ordered Rb₀.₅Li₀.₅Br [Immm, #71] by MACE-MPA-0 (machine-learned potential) → cell volume per atom 33.3 Å³/atom; vs measured: Rb0.5Li0.5Br (Cmcm): volume 31.56 Å³/atom (diffraction)
ZnMnNiSr [R3m, #160] by hybrid DFT (HSE06) → lowest ω_opt(Γ) (< 0 if imaginary) 69.03 cm^-1
In₂ZnCl₄ [C2/m, #12] by hybrid DFT (HSE06) → computed band gap E_g 2.91 eV
Fr2CsBiH2F4 [I4/mmm] by SCAN+rVV10 → m_h* (harmonic average over directions) 0.604 mₑ
InCuNi₂ [P4/mmm, #123] by DFT (PBEsol) → Debye characteristic temperature from elastic data 386.8 K
ZnNiBaAs₂ [I-4m2, #119] by SevenNet-l3i5 (machine-learned potential) → lowest ω_opt(Γ) (< 0 if imaginary) -38.13 cm^-1
PbZn₂O₄ [Cmmm, #65] by mTASK → computed E_g (direct) 1.235 eV
B₂In₂PAs₃ [Cm, #8] by DFT (PBEsol) → computed band gap E_g 0.00 eV
ordered TiPdGe₀.₅Si₀.₅ [R3m, #160] by hybrid DFT (HSE06) → cell volume per atom 16.8 Å³/atom
Si₂CGe [P-4m2, #115], at p = 2.5 GPa by r2SCAN+D3(BJ)-ATM → cell volume per atom 14.6 Å³/atom
K2AlTlTe4 [I-42m] by WC → computed band gap E_g 0.60 eV
TlMoOCl₄ [C2, #5], +1.5% biaxial strain parallel to (100) by DFT (r2SCAN) → highest spin moment of any atom 0.466 μ_B
CaAuInGa [C2/m], at 1.5 GPa by hybrid DFT (HSE06) → computed band gap E_g 0.00 eV
HgZn3SeTe3 [P3m1] by PET-OMat-S (machine-learned potential) (remark: without LO-TO splitting) → top zone-centre optical mode 203 cm^-1
orthorhombic nickel germanide, uniaxially strained by -1% along [001] by HSEsol → cell volume per atom 12.7 Å³/atom; vs measured: unstrained NiGe (Pnma): volume 13.40 Å³/atom (diffraction)
AgSbS [C2/m, #12], at p = 3 GPa by AM05 → cell volume per atom 21.7 Å³/atom
rock-salt ZnO [Fm-3m], -1% uniaxial strain along [111] by PBEsol+D4 → cell volume per atom 9.5 Å³/atom; vs measured: unstrained ZnO (P63mc): volume 11.90 Å³/atom (293 K, diffraction)
IrMoTa₂ [Fm-3m, #225] by DFT (r2SCAN) → E_form -0.44 eV atom⁻¹
perovskite gadolinium scandate, uniaxially strained by -3% along [001] by hybrid DFT (HSE06) (remark: without LO-TO splitting) → top zone-centre optical mode 679 cm^-1; vs measured: unstrained GdScO3 (Pnma): highest zone-centre phonon 669 cm⁻¹ (single crystal, polarized Raman scattering at room temperature)
AlPt₄Ti [Cmmm, #65] by hybrid DFT (HSE06) → lowest ω_opt(Γ) (< 0 if imaginary) 63.90 cm^-1
Ga₂ZnLa₃ [P4/mmm, #123] by DFT (PBEsol) (remark: without LO-TO splitting) → top zone-centre optical mode 126 cm^-1
Pt₂NbTi₃ [P4/mmm, #123] by hybrid DFT (HSE06) → computed band gap E_g 0.00 eV
Al₅CuPt₂ [Pm, #6] by MACE-MPA-0 (machine-learned potential) (remark: doubtful: it relaxed to a cell whose proportions differ from the given one's by over 8%) → G_VRH 36.12 GPa, VRH Young's modulus 99.47 GPa, Poisson's ratio (Voigt–Reuss–Hill average) 0.377, isotropic aggregate V_P 4.703 km s⁻¹, speed of sound (shear waves, polycrystal) 2.091 km s⁻¹, Debye characteristic temperature from elastic data 286.2 K
Cs₂PoI₆ [I4/m, #87], +4.5% equibiaxial strain in (001), other strain components zero by DFT (r2SCAN) (remark: without LO-TO splitting) → top zone-centre optical mode 134 cm^-1
YGe₃ [Cmcm, #63], uniaxially strained by -1% along [010] by optB86b-vdW → near-Fermi-level density of states (DOS, window half-width ≈ 0.2 eV) 0.319 states/eV per atom
Ni₄RhNb [F-43m, #216] by PBEsol+DMFT → highest long-lived on-site d-electron moment in the paramagnetic (PM) phase 0.147 μ_B, largest unscreened (instantaneous) d-shell local moment 1.747 μ_B, mass enhancement factor 1.546
ordered Mn₂FeGe₀.₅Si₀.₅ [P-4m2, #115], at p = 8 GPa by DFT (PBEsol) (remark: doubtful) → lowest ω_opt(Γ) (< 0 if imaginary) 162.5 cm^-1
AlTaSeCl₄ [C2, #5] by r2SCAN+SOC → m_h* (harmonic average over directions) 0.489 mₑ
In2GaAlSb4 [Amm2] by DFT (LDA) (remark: doubtful: it includes the strain energy of another functional's geometry) → E_form -0.10 eV atom⁻¹
ordered Sn₀.₅Ge₀.₄Si₀.₁ [I-4, #82] by GFN1-xTB (tight binding) → cell volume per atom 28.1 Å³/atom
Cu₁₀RhPt [C2/m, #12] by DFT (PBEsol) → near-Fermi-level density of states (DOS, window half-width ≈ 0.4 eV) 0.444 states/eV per atom, G_VRH 57.95 GPa, VRH Young's modulus 157.6 GPa, highest Gamma-point phonon wavenumber of the calculated cell 266.0 cm^-1, enthalpy of mixing ΔH_mix from the Cmmm end members RhCu₅ and PtCu₅ 1.758 meV per atom, Poisson's ratio (Voigt–Reuss–Hill average) 0.359
GaRh₃CaGe [P-6m2, #187] by hybrid DFT (HSE06) → compression modulus 145 GPa